Task: estimate the r2SCAN result for the (001) face of Ge11 Mo1 Ta18 in C2.
Answer: γ_surf 1.78 J/m^2

Q: What does r²SCAN+rVV10 give for SnSO4 in Pnma?
A: The ρ is 4.30 g/cm^3, the E_hull (compound itself excluded from the hull) is 54 meV per atom and the crystal binding energy relative to isolated atoms is 4.51 eV/atom.
In the lab, it shows a density of 4.18 g/cm³ (293 K).

Q: What does HSE06+D3 give for CdGeP2 chalcopyrite?
A: The V/N is 21.6 A^3/atom.
In experiments on it, the volume is 22.15 Å³/atom (diffraction).

Q: What does r2SCAN give for Ba1 O3 Te1 in P21/m?
A: The net magnetic moment μ is 0.00 μ_B/atom.

Q: What does r²SCAN+D4 give for HfMo7S16 in Cm?
A: The computed Eg is 0.00 eV.

Task: estimate the r2SCAN result for the (100) face of As4 Hf3 Ni4 in Pm.
Answer: r²SCAN adsorption energy of CO -1.464 eV

Q: What does r2SCAN give for the (11-24) surface of ZrTiAl in P63/mmc?
A: The γ_surf is 1.98 J/m^2.

Q: What does r2SCAN give for Bi2 Ca1 Pd1 in P4/nmm?
A: The E_f is -0.60 eV/atom.

Q: What does r²SCAN+U+rVV10 give for Ca1 Cl4 Mn1 in P2/c (remark: the magnetic order is undecided)?
A: The net magnetic moment μ is 0.00 μ_B/atom.

Q: What does r²SCAN+rVV10 give for Ag1 K2 Ta1 Te4 in Fddd?
A: The net magnetic moment μ is 0.00 μ_B/atom.

Task: estimate the r2SCAN result for a neutral N vacancy in UHf3N4 in R-3m (N-rich).
Answer: defect formation enthalpy ΔHf 3.58 eV

Q: What does r2SCAN give for the (10-1) face of Li3 O4 W1 in P2/c?
A: The ionization potential (IP) is 3.24 eV.

Q: What does r2SCAN give for AgMg3Al4(HPO4)4(PO4)4·8H2O in P1?
A: The bulk elastic modulus is 39 GPa.

Q: What does HSE06 give for Hf1 O3 Sr1 in R-3?
A: The computed Eg is 6.21 eV.
When Hf1 O3 Sr1 (cubic perovskite, Pm-3m) is measured, the band gap is 6.1 eV.

Q: What does r2SCAN give for Cu1 Ge3 Nd2 in Fmmm?
A: The shear modulus is 63 GPa and the modulus of elasticity is 153 GPa.

Q: What does r2SCAN give for Al2 Nb1 Ti3 in P-3m1 (remark: the magnetic order is undecided)?
A: The highest magnetic moment on any atom is 0.08 Bohr magnetons, the volume magnetization μ0M is 0.01 T, the absolute DOS spin polarization at EF is 9 % and the min(E_non-FM) − EFM is 0.0 meV per magnetic atom.

Task: estimate the r²SCAN+rVV10 result for Sb3 Sc4 in I-43d.
Answer: bulk elastic modulus 78 GPa

Task: estimate the r²SCAN, averaged at 300 K, over all directions result for Ca4 O5 Zn1 in C2/m.
Answer: avg. mh* 2.74 m₀

Task: estimate the r²SCAN+rVV10 result for Mo2 O6 Sc1 in P21/c.
Answer: shear modulus 108 GPa and modulus of elasticity 280 GPa

Q: What does derived from HSE06, and from the study of doping limits (r²SCAN, against HSE06's band edges) give for In3 S6 Sc1 in R3?
A: The energy difference between the n-type and p-type doping limits is 1.73 eV.

Q: What does r2SCAN give for Cu3TaSe2S2 in Cmm2?
A: The ρ is 5.68 g/cm^3, the E_hull (compound itself excluded from the hull) is -2 meV per atom and the crystal binding energy relative to isolated atoms is 4.49 eV/atom.

Q: What does r²SCAN+rVV10 give for Br3 La4 Te2 in P-3m1?
A: The E_f is -1.81 eV/atom.

Task: estimate the r2SCAN result for O13 Te5 Yb2 in P-1 (remark: the magnetic order is undecided).
Answer: net magnetic moment μ 0.00 μ_B/atom

Task: estimate the r2SCAN result for Ga4 Mg7 in P-6m2.
Answer: bulk elastic modulus 52 GPa

Q: What does B3LYP give for Mg7Hg9O16 in C2/m (no spin)?
A: The E_f is -1.42 eV/atom.

Task: estimate the r2SCAN result for Pd5InSe in P4/mmm.
Answer: ρ 10.41 g/cm^3, E_hull (compound itself excluded from the hull) 1 meV per atom, crystal binding energy relative to isolated atoms 4.04 eV/atom and density of states at the Fermi energy 0.46 per eV per atom

Q: What does r2SCAN give for ScC in Pnma?
A: The E_f is -0.59 eV/atom.

Q: What does RPBE give for the (001) surface of MnSn2 in I4/mcm (slab: large)?
A: The DFT-RPBE adsorption energy E_ads of O is 0.146 eV.

Task: estimate the r2SCAN result for Mg2Cd2Te3Se in P-4m2.
Answer: shear modulus 15 GPa and modulus of elasticity 39 GPa

Task: estimate the r2SCAN result for the (001) face of Ag1 Ga3 Y3 in C2/m.
Answer: γ_surf 1.20 J/m^2

Task: estimate the r2SCAN result for the (001) face of Ag1 O2 Pd1 in P2/m (remark: may be polar).
Answer: γ_surf 0.89 J/m^2

Task: estimate the HSE06 result for GaAsO4 in C2221.
Answer: computed Eg 5.40 eV